{"formula": "Mg2Cd2Se3Te", "sg": "R3m", "case": "neutral Cd vacancy (next to 4 Se), 32-atom cell", "xc": "hybrid DFT (HSE06)", "remark": "doubtful: the moment doesn't fit the electron count, so bands are partly filled on this k-mesh", "calculated widest gap near the Fermi level [eV]": 1.813, "calculated gap between filled and empty levels [eV]": 0.000, "net spin moment of the cell [μB]": 1, "largest spin moment on one atom [μB]": 0.268}
{"formula": "TaAu5 (100)", "sg": "C2/m", "case": "11.9 Å thick film", "xc": "SCAN+rVV10", "remark": "doubtful: it includes the strain energy of another functional's geometry", "surface energy [J/m2]": 1.25}
{"formula": "Ta2Se", "sg": "P4/nmm", "case": "antimony on the tantalum site (13-fold site), 6.25% Sb substitution", "xc": "OFR2", "remark": "doubtful: the average over energy may be far from the value at the Fermi level itself, and can even change the other way", "density of states within about 0.4 eV of the Fermi level [states/eV per atom]": 0.456}
{"formula": "zinc blende GaN", "sg": "F-43m", "case": "rhodium on the gallium site, 1 in every 16 substituted", "xc": "GAM", "net spin moment of the cell [μB]": 2, "largest spin moment on one atom [μB]": 1.195}
{"formula": "bridgmanite (MgSiO3)", "sg": "Pnma", "xc": "DFT (r2SCAN)", "lattice constant a [Å]": 4.933, "lattice constant b [Å]": 6.899, "lattice constant c [Å]": 4.774, "measured": "a = 4.944, b = 6.915, c = 4.79 Å (single crystal, 297 K, single-crystal X-ray diffraction, on the paper's own axes)"}
{"formula": "Al6AsSb5", "sg": "Pmm2", "case": "neutral arsenic-on-aluminum antisite (site 4 of 4), simulation box of 48 atoms", "xc": "DD-RSH-CAM", "calculated widest gap near the Fermi level [eV]": 1.386, "calculated gap between filled and empty levels [eV]": 1.386}
{"formula": "RbPbTlBr6 (11-20)", "sg": "P312", "case": "3.8 Å thick film", "xc": "DFT (r2SCAN)", "electron affinity [eV]": 4.51}
{"formula": "PoHgSe2", "sg": "C2/m", "case": "sheet, 3 layers", "xc": "MGGAC", "hole mass (harmonic mean over directions) [m_e]": 0.663}
{"formula": "Zr2AuC", "sg": "P21/m", "xc": "DFT (r2SCAN)", "lattice constant a [Å]": 3.277, "lattice constant b [Å]": 4.697, "lattice constant c [Å]": 8.811}
{"formula": "Rb4PtAs2 (11-20)", "sg": "R-3m", "case": "14.5 Å thick film", "xc": "MS-B86bl", "work function [eV]": 1.93}
{"formula": "Ba2RuIrGa6", "sg": "Fm-3m", "case": "gold on the ruthenium site, 1 in every 4 substituted", "xc": "DFT (r2SCAN)", "density of states within about 0.4 eV of the Fermi level [states/eV per atom]": 0.350}
{"formula": "Hf2STe3", "sg": "C2/m", "xc": "r²SCAN+D3(BJ)", "density of states within about 0.4 eV of the Fermi level [states/eV per atom]": 0.176}
{"formula": "Ba3Sr2Pt", "case": "(100) film, ≈9-Å-thick layer with the outermost Ba substituted by Ca, indices in the ordered crystal's lattice basis", "xc": "DFT-PBEsol", "mean distance to the nearest neighbour [Å]": 3.298, "height between the outermost atoms [Å]": 6.254, "distance from a replaced site to the nearest atom of the rest of the film [Å]": 2.731}
{"formula": "Ni2Cu13", "sg": "P-1", "case": "neutral interstitial carbon atom, in the copper-rich limit, using a cell of 30 atoms", "xc": "hybrid DFT (HSE06)", "remark": "doubtful: it includes the strain energy of another functional's geometry", "defect formation energy [eV]": 2.70}
{"formula": "TeSe2", "sg": "C2", "case": "sheet, 3-layer stack", "xc": "GW (G₀W₀@r²SCAN)", "calculated smallest direct gap [eV]": 2.412}
{"formula": "CaPt2Ga2 (100)", "sg": "I4/mmm", "case": "6.1 Å thick film", "xc": "optB88-vdW", "remark": "doubtful", "density of states within about 0.2 eV of the Fermi level [states/eV per atom]": 0.375}
{"formula": "ordered Hg0.25Zn0.75Te", "sg": "Pmm2", "case": "neutral tellurium self-interstitial, simulation box of 32 atoms", "xc": "hybrid DFT (HSE06)", "calculated widest gap near the Fermi level [eV]": 1.296, "calculated gap between filled and empty levels [eV]": 1.296}
{"formula": "CrFe2AlC", "sg": "P4/mmm", "case": "Co substituting for Fe, 1 in 12", "xc": "HSE12", "density of states within about 0.4 eV of the Fermi level [states/eV per atom]": 0.225, "spin polarisation near the Fermi level [%]": -6.73, "net spin moment of the cell [μB]": 42.03, "largest spin moment on one atom [μB]": 2.846}
{"formula": "V4ZnC2S (11-20)", "sg": "P-6m2", "case": "6.0 Å thick film", "xc": "r²SCAN+D3(BJ)-ATM", "work function [eV]": 4.06}
{"formula": "Mg3Y3Ag2Zn", "sg": "P31m", "xc": "optPBE-vdW", "density of states within about 0.4 eV of the Fermi level [states/eV per atom]": 0.798}
{"formula": "Mg2La3In (110)", "sg": "P4/mmm", "case": "8.3 Å thick film", "xc": "hybrid DFT (HSE06)", "density of states within about 0.2 eV of the Fermi level [states/eV per atom]": 0.923}
{"formula": "FePt2Zn", "sg": "P4/mmm", "case": "manganese on the iron site, 1 in every 8 substituted", "xc": "DFT-PBEsol", "substitution energy [eV]": -0.10}
{"formula": "ZrNiZn3", "sg": "P-1", "case": "Al substituting for Zn (6-fold site), 1 in 18", "xc": "r²SCAN+rVV10", "remark": "doubtful: it includes the strain energy of another functional's geometry", "substitution energy [eV]": -0.44}
{"formula": "Co2Cu5", "sg": "R-3m", "xc": "DFT-PBEsol", "remark": "without LO-TO splitting", "top optical phonon [cm-1]": 311}
{"formula": "YScCu", "sg": "P4/nmm", "xc": "r²SCAN+SOC", "density of states within about 0.2 eV of the Fermi level [states/eV per atom]": 1.171}
{"formula": "Au3Ag2In3", "sg": "P6_3/mcm", "case": "nickel on the silver site, 1 in every 8 substituted", "xc": "DFT (r2SCAN)", "lattice constant a [Å]": 8.061, "lattice constant c [Å]": 5.749, "mean distance from the doped site to its 14 nearest neighbours [Å]": 3.018, "change in volume per atom [%]": -1.571}
{"formula": "ScGe2TaO8", "sg": "I-4m2", "case": "sulfur on the oxygen site (site 1 of 2), 1 in every 32 substituted", "xc": "hybrid DFT (HSE06)", "calculated widest gap near the Fermi level [eV]": 4.354, "calculated gap between filled and empty levels [eV]": 4.354}
{"formula": "orthorhombic Cu2GeSe3", "sg": "Imm2", "case": "lithium on the germanium site, 1 in every 5 substituted", "xc": "r²SCAN+SOC", "remark": "doubtful: it includes the strain energy of another functional's geometry", "substitution energy [eV]": -1.23}
{"formula": "SrCoRuGe2", "sg": "I-4m2", "case": "neutral Ru interstitial, 25-atom cell, from the pure elements", "xc": "DFT-PBEsol", "defect formation energy [eV]": 2.19}
{"formula": "Tl2Au4S3", "sg": "Pmmn", "case": "neutral thallium vacancy, simulation box of 36 atoms", "xc": "DFT-PBEsol", "remark": "doubtful", "net spin moment of the cell [μB]": 0.086, "largest spin moment on one atom [μB]": 0.016}
{"formula": "stannite Cu2HgSnSe4", "sg": "I-42m", "case": "Rh substituting for Cu, 1 in 8", "xc": "TM", "remark": "doubtful: it includes the strain energy of another functional's geometry", "substitution energy [eV]": 1.35}
{"formula": "TiMoC", "sg": "I4_1md", "xc": "DFT-PBEsol", "density of states within about 0.4 eV of the Fermi level [states/eV per atom]": 0.655}